Calculated properties

Task: estimate the r2SCANh result for TiPb2O4 [Pmn21] (spin polarization neglected).
Answer: calculated least direct gap 4.02 eV and density 7.01 g/cm³

Task: estimate the r2SCAN+rVV10 result for LiGe [I41/a].
Answer: elongation of the equilibrium shape 1.18, flatness of the equilibrium shape 1, share of the equilibrium shape on its main form of face 28 %, mean surface energy of the equilibrium shape 0.714 J/m², formation energy of a 5 nm particle -0.208 eV per atom and sphericity of the equilibrium shape 0.95

Task: estimate the OFR2 result for OsZrP [Pnma].
Answer: volume 15.2 Å³ per atom

Q: What does PBEsol give for Pt2Pd3 (1 0 7) [I4/mmm]?
A: The surface energy is 1.89 J/m².

Task: estimate the r2SCAN+rVV10 result for Bi2InAg3 [Cmcm].
Answer: net moment 0.00 μB per atom

Task: estimate the PBE0 result for Au8Ag7NaF32 [I422].
Answer: net moment 0.00 μB per atom

Q: What does HSE06, as a correction to r2SCAN+rVV10 give for ordered Mg0.8Zn0.2O (3 1 0) [I4/m]?
A: The ionisation energy by HSE06 is 5.73 eV and the electron affinity by HSE06 at the most stable face is 0.23 eV.

Q: What does r2SCAN give for Pd8Er3Sb4 (3 3 1) [Fm-3m]?
A: The surface energy is 1.21 J/m².

Task: estimate the r2SCAN+rVV10 result for Zn2O5S (1 0 -1) [C2/m].
Answer: surface energy 0.62 J/m²

Q: What does r2SCAN+rVV10 give for the (411) surface of Ba3Bi4O12 [Im-3m]?
A: The surface energy is 1.01 J/m².

Q: What does a hybrid's calculation of manganese's light (HSE06 ΔSCF on r2SCAN+U's structure, scaled to measurement) give for Sr10O25P6 [P3]?
A: The energy of Mn²⁺'s emission is 2.288 eV.

Q: What does r2SCAN give for Ga2Ni6Ho3 [Im-3m]?
A: The energy of formation is -0.56 eV per atom.